First-principles data

compound, space group, system, observed, theory, electron affinity [eV]
InKS₂, R3̄m, "(112̄0) surface plane, 3.9 Å film", -, r²SCAN, 2.35
BiSI (bismuth sulfoiodide), Pnma, "(010) surface plane, 6.2 Å film", "BiSI (Pnma): electron affinity = 4.3 eV (film, nanostructure, UPS ionisation energy minus optical gap)", PBE, 4.00